Al5InAs6 (space group Cm) / DFT-PBEsol / lattice parameter a 7.036 Å / unit-cell parameter b 12.19 Å / c-axis length 7.037 Å / density 4.081 g/cm³ / average nearest-neighbor distance 2.468 Å / β (conventional cell) 109.5 °
YPtCd, (110) film, about 8 Å thick / DFT-PBEsol / lattice parameter a 5.166 Å / unit-cell parameter b 9.177 Å / average nearest-neighbor distance 2.849 Å / geometric thickness (center to center of the outermost atoms) 5.379 Å
zinc-blende CdTe (space group F-43m) / DFT-PBE / lattice parameter a 6.619 Å; vs measured: a = 6.482 Å (zinc blende)
NiAs-type nickel monotelluride (space group P63/mmc) / DFT-PBEsol / lattice parameter a 3.973 Å / c-axis length 5.174 Å; vs measured: a = 3.96, c = 5.35 Å (NiAs type)
α-germanium / DFT-PBE / lattice parameter a 5.761 Å / density 5.046 g/cm³ / average nearest-neighbor distance 2.495 Å / smallest separation between two non-hydrogen atoms 2.495 Å; vs measured: a = 5.658 Å (diamond, table headed low temperature), density = 5.32 g/cm³ (α)
thallium monoiodide (TlI) (space group I4/mmm), cadmium atom occupying a thallium lattice site (Cd(Tl)), biaxial ε_∥ = +1% on (001), doping level 1/16 / DFT-PBE / lattice parameter a 5.089 Å / c-axis length 7.062 Å / mean dopant–neighbour distance over the 6 closest atoms 3.454 Å / relative change in volume per atom -0.701 %
TaSe2 (space group P63/mmc) / PBE+D3(BJ) / lattice parameter a 3.422 Å / c-axis length 12.67 Å / density 8.756 g/cm³ / average nearest-neighbor distance 2.595 Å / mean layer spacing 6.337 Å; vs measured: a = 3.43, c = 12.71 Å (2H), density = 8.66 g/cm³ (2H)
Co3Mn3Ge2 (space group Amm2), zinc atom occupying a germanium lattice site (Zn(Ge)) (site 2 of 2), 25% Zn substitution / DFT-PBE / lattice parameter a 4.154 Å / unit-cell parameter b 5.201 Å / c-axis length 8.779 Å / mean dopant–neighbour distance over the 12 closest atoms 2.573 Å / relative change in volume per atom 0.826 %
CuAgI2 (space group P3m1) / DFT-PBEsol / lattice parameter a 4.320 Å / c-axis length 7.311 Å
Ti2AlCuO6 (space group R3) / DFT-PBEsol / lattice parameter a 4.998 Å / c-axis length 13.45 Å
2H-tungsten(IV) telluride, sulfur atom occupying a tellurium lattice site (S(Te)), 1 out of 16 / rev-vdW-DF2 / lattice parameter a 3.511 Å / c-axis length 14.10 Å / mean dopant–neighbour distance over the 3 closest atoms 2.431 Å / relative change in volume per atom -1.509 %
WTi3Si8 (space group Pm), aluminum atom occupying a silicon lattice site (Al(Si)) (next to 4 Si and 4 Ti), 1 out of 32 / DFT-PBE / lattice parameter a 3.552 Å / unit-cell parameter b 7.159 Å / c-axis length 6.992 Å / mean dopant–neighbour distance over the 8 closest atoms 2.627 Å / relative change in volume per atom 0.219 %
Ti3HfO8 (space group Cmmm), niobium atom occupying a titanium lattice site (Nb(Ti)) (site 1 of 2), 1 out of 6 / DFT-PBE / lattice parameter a 6.685 Å / unit-cell parameter b 6.688 Å / c-axis length 6.129 Å / mean dopant–neighbour distance over the 6 closest atoms 2.000 Å / relative change in volume per atom 1.629 %
Mo2WNbS8 (space group Pmm2), phosphorus atom occupying a sulfur lattice site (P(S)) (site 4 of 4), 1 out of 16 / PBE+D3(BJ) / lattice parameter a 3.190 Å / unit-cell parameter b 11.88 Å / c-axis length 5.537 Å / mean dopant–neighbour distance over the 3 closest atoms 2.433 Å / relative change in volume per atom -0.418 %
CrTiO4 (space group Pmn21) / DFT-PBEsol / lattice parameter a 2.910 Å / unit-cell parameter b 9.230 Å / c-axis length 4.777 Å / density 4.240 g/cm³ / average nearest-neighbor distance 1.880 Å / minimum atomic pair distance r_min 1.832 Å
Ni4Fe (space group C2/m) / DFT-PBE / lattice parameter a 7.905 Å / unit-cell parameter b 3.541 Å / c-axis length 5.588 Å
Ru5Nb2Ti3 (space group P2/m) / DFT-r2SCAN / lattice parameter a 6.933 Å / unit-cell parameter b 3.098 Å / c-axis length 6.972 Å / density 9.257 g/cm³ / average nearest-neighbor distance 2.669 Å / β (conventional cell) 90.39 °
magnesium thioaluminate (MgAl2S4) (space group R-3m) / PBE+D3(BJ) / lattice parameter a 3.668 Å / c-axis length 36.37 Å / density 2.428 g/cm³ / average nearest-neighbor distance 2.258 Å / mean layer spacing 12.12 Å
CdCo2O4 (space group Fd-3m) / DFT-PBE / lattice parameter a 8.438 Å / density 6.507 g/cm³ / average nearest-neighbor distance 1.973 Å / average bond length from Cd to its 4 closest atoms 2.143 Å
SnTi5N6 (space group C2/m), lead atom occupying a titanium lattice site (Pb(Ti)) (site 1 of 3), 1 out of 10 / DFT-PBE / lattice parameter a 17.25 Å / unit-cell parameter b 3.047 Å / c-axis length 5.486 Å / mean dopant–neighbour distance over the 6 closest atoms 2.672 Å / relative change in volume per atom 14.22 %
TaZrC2 (space group R-3m), hafnium atom occupying a zirconium lattice site (Hf(Zr)), 1 out of 7 / DFT-PBE / lattice parameter a 3.231 Å / c-axis length 15.92 Å / mean dopant–neighbour distance over the 6 closest atoms 2.318 Å / relative change in volume per atom -0.243 %
In7As4Sb3 (space group P1) / DFT-r2SCAN / lattice parameter a 6.313 Å / unit-cell parameter b 7.707 Å / c-axis length 9.972 Å
BiSb3STe5 (space group Cm) / PBE+D3(BJ) / lattice parameter a 7.337 Å / unit-cell parameter b 4.235 Å / c-axis length 19.77 Å / density 6.778 g/cm³ / average nearest-neighbor distance 2.994 Å / average bond length from S to its 6 closest atoms 2.951 Å
Ga2BP3 (space group Cc), sulfur atom occupying a phosphorus lattice site (S(P)) (site 2 of 3), 1 out of 18 / DFT (LDA) / lattice parameter a 6.197 Å / unit-cell parameter b 10.89 Å / c-axis length 6.113 Å / average distance from the impurity site to its closest neighbour 1.987 Å / relative change in volume per atom -0.150 %